Simulation summary

HSE06@PBE gives α-LiAlO2 (R-3m) a computed E_g of 8.33 eV. optB86b-vdW predicts that a Nb dopant on a Zr site (NbZr) in ZrO2 (Ccce) (under +1.5% of biaxial strain in the (110) plane, 1 in 8) has a cell spin magnetic moment of 1 Bohr magnetons and a maximum atom-resolved spin moment of 0.801 Bohr magnetons. SevenNet-0 (machine-learned potential) gives the (11-20) surface of ZrMoN2 (P-6m2) (5.5 Å film) a specific surface energy of 0.63 J/m². In the lab, KF (Fm-3m) shows a = 5.347 Å (298 K) and a density of 2.48 g/cm³ (cubic, 298 K). DFT (PBEsol) predicts that rocksalt KF has a lattice constant a of 5.293 Å, a volumetric mass density of 2.602 g/cm³, a mean nearest-neighbour distance of 2.646 Å and a closest atom–atom distance of 2.646 Å. DFT (PBE) predicts that a two-dimensional crystal of Mo2Se3Te (Pmc21) (1 layer) (remark: doubtful) has an EA of 3.55 eV. DFT (PBEsol) predicts that PtGe4 (P4/nbm) has a cell volume per atom of 17.6 A^3/atom. DFT-LDA gives BaAlSi (11-20) (P-6m2) (10.7 Å film) a mean density of states in a window of roughly ±0.2 eV centred on E_F of 0.642 states/eV per atom. TPSS gives YScAl4N6 (Cm) a conduction-band effective mass of 0.74 mₑ. EAM (force field) gives Co4Pd (Immm) a bulk elastic modulus of 175 GPa. DFT (PBEsol) gives Si2GeSn (11-20) (P3m1) (4.1 Å film, hydrogen-capped) a valence band maximum below the vacuum level of 5.46 eV. When undoped KO3Cl (P21/m) is measured, the band gap is 8.0 eV (reflection and photoemission yield spectra). r2SCAN+D3(BJ)-ATM gives a F dopant on a Cl site (FCl) in monoclinic KO3Cl (1 in 8) a computed widest band gap in the vicinity of the Fermi level of 2.471 eV and a computed energy of the lowest unoccupied state relative to the highest occupied state of 2.471 eV. DFT (PBEsol) gives a Fe dopant on an Ir site (FeIr) in IrCuAl4 (R-3m) (1 in 4) (remark: doubtful: it includes the strain energy of another functional's geometry) a ΔE_sub of 1.88 eV. DFT (PBEsol) predicts that a (110)-oriented film of Ca (about 14 Å thick) has a lattice constant a of 3.857 Å, a b lattice parameter of 5.455 Å, a mean nearest-neighbour distance of 3.792 Å and a distance between the outermost atomic planes of 11.41 Å. Experiment gives bulk Si (Fd-3m) a smallest direct gap of 3.4 eV (300 K). DFT-LDA predicts that diamond cubic Si (001) (14.9 Å film, hydrogen-capped) has a computed min. direct gap of 0.855 eV. SCAN gives rocksalt PbSe (001) (12.4 Å film) (remark: doubtful: it includes the strain energy of another functional's geometry) a specific surface energy of 0.21 J/m². In experiments on bulk BaCd2P2 (P-3m1), the band gap is 1.46 eV (powder, photoluminescence). PBE0@PBE predicts that BaCd2P2 (10-11) (P-3m1) (10.3 Å film) has a computed E_g of 2.22 eV. In the lab, Nb2O5 (phase not stated) shows an ionisation energy of 7.79 eV. DFT (r2SCAN) predicts that Nb2O5 (010) (Pmmn) (6.4 Å film) has a valence band maximum below the vacuum level of 6.08 eV. DFT (PBEsol) predicts that Mn3Sn (0001) (P63/mmc) (8.5 Å film) has a mean density of states in a window of roughly ±0.2 eV centred on E_F of 1.119 states/eV per atom, a degree of spin polarisation around E_F of -6.38 % and a maximum atom-resolved spin moment of 2.669 Bohr magnetons. DFT (r2SCAN) gives Y4Sc2In2SN7 (Cm) (close pair) (remark: doubtful) a pair association energy (negative favors association) of -0.604 eV. MACE-MPA-0 (machine-learned potential) gives a neutral missing Ga atom (VGa) in CuAu-ordered GaAlN2 (P-4m2) (32-atom cell, from the pure elements) a formation enthalpy of 7.10 eV. DFT-LDA gives BaCaZr2O6 (Fm-3m) (remark: doubtful) an orientationally averaged effective hole mass (harmonic average) of 1.319 mₑ. PBE0@PBE gives HfZrO4 (010) (P21/m) (3.6 Å film) a computed min. direct gap of 6.243 eV. HSE06@PBE predicts that a two-dimensional crystal of Sn8Te3SSe4 has a valence band maximum below the vacuum level of 3.96 eV. PBEsol+D3 predicts that a neutral missing Ga atom (VGa) (next to 1 Ga and 3 Se) in InGa3Se3S (P3m1) (32-atom cell, from the pure elements) (remark: doubtful: it includes the strain energy of another functional's geometry) has a formation enthalpy of 2.44 eV. r2SCAN+rVV10 predicts that a neutral Ti-on-Hf antisite (TiHf) in HfTiSi4 (P2/c) (24-atom cell) has a mean density of states in a window of roughly ±0.4 eV centred on E_F of 0.321 states/eV per atom. DFT (PBEsol) gives Y2ScAlN4 (11-20) (R3m) (4.9 Å film) a valence band maximum below the vacuum level of 3.31 eV. DFT-LDA predicts that AgAlSSe (010) (Cc) (8.2 Å film) has an EA of 4.23 eV. Measurements on bulk WMoSe4 (alloy, P63/mmc) find a smallest direct gap of 1.56 eV (optical absorption at room temperature). PBE0@PBE predicts that a two-dimensional crystal of WMoSe4 (C2/m) (2 layers) has a computed min. direct gap of 2.478 eV. HSE06@PBE gives a sheet of BiSbTe3 (P21/m) (2 layers) an EA of 4.16 eV. vdW-DF predicts that an As dopant on a Se site (AsSe) in a sheet of In3AlGa2S3Se3 (1 in 9) (remark: doubtful) has a work function Φ of 5.19 eV. HSE06@PBE gives a two-dimensional crystal of AgNO2 (Imm2) (1 layer) a computed min. direct gap of 3.479 eV. DFT (PBEsol) predicts that VMoN2 (10-10) (P-3m1) (7.2 Å film) has a work function Φ of 4.53 eV.